Calculated properties

GGA-PBE run on GaAlO3 (space group R-3) finished: calculated energy gap = 3.78 eV; vs measured: GaAlO3 (alloy, R-3c): band gap 6.45 eV (film, XPS energy-loss onset)
GGA-PBEsol run on CoNi2Al3 (space group P4/mmm, No. 123) finished: calculated energy gap = 0.00 eV
TPSS run on In2CTe (space group R3m, No. 160), uniaxial ε_[0001] = +1.5%, ε⊥ = 0 finished: calculated energy gap = 0.00 eV
PBE0 run on InI (space group Fm-3m, No. 225) finished: calculated energy gap = 2.38 eV
TPSS run on Ni3Ag3GaBi (space group Pmm2, No. 25), at a pressure of 10 GPa finished: calculated energy gap = 0.00 eV
revPBE run on HfWO5 (space group I4mm, No. 107) finished: calculated energy gap = 1.61 eV
PBEsol0 run on tetragonal SiS2 (space group I-42d, No. 122) finished: calculated energy gap = 4.47 eV
PW91 run on AlNO4 (space group P3221, No. 154) finished: calculated energy gap = 5.67 eV